ScAl4P5 (space group I-4) / SevenNet-l3i5 (machine-learned potential) / shear modulus (Hill average): 29.85 GPa / Young's modulus (Hill average): 80.00 GPa / elastic constant C11: 114.5 GPa / elastic constant C12: 62.33 GPa / elastic constant C13: 70.97 GPa / elastic constant C33: 112.3 GPa
sodium lithium indium oxide Na2Li3InO4 (space group C2) / DFT-PBEsol / shear modulus (Hill average): 28.04 GPa / Young's modulus (Hill average): 73.27 GPa / highest zone-centre vibration of the computed cell: 596.2 cm⁻¹ / energy of mixing from Li5InO4 and Na5InO4 in the C2/m structure: 30.43 meV/atom / Poisson's ratio (Hill average): 0.307 / longitudinal speed of sound in a polycrystal: 5.518 km/s
intermetallic HfTa2Mo (space group P4/mmm) / PET-MAD-S 1.6 (machine-learned potential) (remark: without LO-TO splitting) / highest zone-center phonon frequency: 189 cm-1
D019 Ni3Sn / vdW-DF3-opt1 / calculated band gap: 0.00 eV; vs experiment: band gap 0 eV (metallic, no gap)
barium calcium indium nitride BaCaIn2N2 (space group Imma) / DFT-r2SCAN / formation energy: -0.53 eV/atom
InAsO4 (space group I41/a) / MACE-MPA-0 (machine-learned potential) / bulk modulus: 142 GPa
intermetallic Lu2PtPd (space group Fm-3m) / DFT-PBEsol / formation energy: -1.07 eV/atom
intermetallic LiTiRhPb (space group F-43m) / DFT-PBEsol / volume: 15.8 Å³/atom
intermetallic V2Pt3 (space group I4/mmm) / DFT-PBEsol / bulk modulus: 269 GPa
LiNbO3-type LiTaO3 / DFT-HSE06 / calculated band gap: 5.43 eV; vs experiment: band gap 4.8 eV (powder, UV-vis diffuse reflectance)
BaCu2HfS4 (space group I222) / DFT-r2SCAN (remark: doubtful) / mean electron effective mass: 0.82 m_e
CaLa2Au (space group R-3m) / optB88-vdW / density of states within about 0.2 eV of the Fermi level: 1.414 states/eV per atom / mean Fermi velocity: 1.892 10⁵ m/s
InAl3P3Sb (space group P3m1) / DFT-HSE06 / bulk modulus: 74 GPa
AlNbO4 (space group F-43m) / vdW-DF3-opt1 / shear modulus (Hill average): 20.06 GPa / Young's modulus (Hill average): 56.26 GPa / elastic constant C11: 112.8 GPa / elastic constant C12: 87.38 GPa / elastic constant C44: 27.22 GPa
niobium iron nickel silicide NbFeNiSi2 (space group I-4m2) / DFT-HSE06 / elastic constant C33: 389.7 GPa / elastic constant C44: 102.1 GPa / Poisson's ratio (Hill average): 0.278 / longitudinal speed of sound in a polycrystal: 7.375 km/s / transverse speed of sound in a polycrystal: 4.091 km/s / elastic Debye temperature: 583.3 K
Mg2Be3STe4 (space group R3m) / DFT-PBEsol / volume: 24.4 Å³/atom
cadmium lead bromide CdPbBr6 (space group R-3) / optB88-vdW / volume: 31.0 Å³/atom
La2InGe (space group P4/mmm) / DFT-PBEsol / bulk modulus: 61 GPa
fcc Ir (space group Fm-3m), +1.6% biaxial strain in the (111) plane / HSEsol / calculated band gap: 0.00 eV; vs experiment: unstrained Ir (Fm-3m): band gap 0 eV (a metal, no gap)
titanium gold silicide TiAuSi2 (space group P4/mmm) / DFT (LDA) / volume: 14.5 Å³/atom
intermetallic Ba4NiZn (space group P4/mmm) / DFT-r2SCAN / density: 4.613 g/cm³ / mean distance to the nearest neighbour: 3.375 Å / lattice constant a: 3.985 Å / lattice constant c: 15.26 Å
intermetallic Y2Ag2Sn (space group P2/m) / DFT-HSE06 / density of states within about 0.4 eV of the Fermi level: 0.544 states/eV per atom
CaMg5As4 (space group P-3m1) / DFT-r2SCAN / bulk modulus: 57 GPa
MoTlOCl4 (space group C2), +1.5% biaxial strain in the (100) plane / rVV10 (remark: without LO-TO splitting) / highest zone-center phonon frequency: 853 cm-1
intermetallic BaSrMg4 (space group Imm2), on the lattice of BaSrAl4 / DFT-PBEsol / density of states within about 0.2 eV of the Fermi level: 0.770 states/eV per atom / Drude plasma energy (mean over directions): 3.276 eV / resistivity times mean free path, ρλ (mean over directions): 19.52 10⁻¹⁶ Ω m²
calcium aluminum nitride Ca2AlN4 (space group I4/mmm), on the lattice of Ca2AlO4 / DFT (LDA) / density of states within about 0.2 eV of the Fermi level: 0.778 states/eV per atom
rubidium indium tungsten oxide RbInW2O8 (space group P-3m1) / DFT-r2SCAN / mean electronic relative permittivity: 2.752 / long-wavelength refractive index (mean over directions): 1.659 / birefringence (extraordinary less ordinary index): -0.035
hafnium titanium carbide HfTi2C (space group Cmmm) / DFT-r2SCAN / formation energy: -0.54 eV/atom
intermetallic BaAg2Al (space group R-3m) / DFT-r2SCAN / volume: 26.9 Å³/atom
tin magnesium selenide SnMgSe2 (space group P63mc) / r²SCAN+rVV10 / formation energy: -0.84 eV/atom
Fe4Zn3GaAl4 (space group Imm2) / DFT-PBEsol / formation energy: -0.14 eV/atom
Cd5Hg2S6Se (space group Imm2), -1% uniaxial strain along [100] / Stillinger-Weber (force field) / lowest optical phonon at the zone centre (negative if imaginary): 39.92 cm⁻¹